Calculated properties

formula  symmetry  case  theory  volume [Å³ per atom]  observed
YCo2Ge2  I4/mmm  -  AM05  15.3  -
beta-beryllium oxide  -  +1.2% (001) biaxial strain  r2SCAN+rVV10  7.2  unstrained BeO (P42/mnm): volume = 6.97 Å³/atom (diffraction)
ScLaPt2Al2  P-3m1  -  r2SCAN+SOC  20.2  -
hcp cadmium  -  -0.75% uniaxial strain parallel to [11-20]  DFT-HSE06  21.9  unstrained Cd (P63/mmc): volume = 21.59 Å³/atom (diffraction)
Cu2CdSiSSe3  Cm  -  PET-OMat-S (machine-learned potential)  22.1  -
Cs2K2Cd4As3P  Cm  -  PET-MAD-S 1.6 (machine-learned potential)  31.8  -
Ag2Ga2GeO6  C2/m  under 9 GPa  DFT-HSE06  11.6  -
Ti3Co  P63/mmc  -  DFT-r2SCAN  14.8  -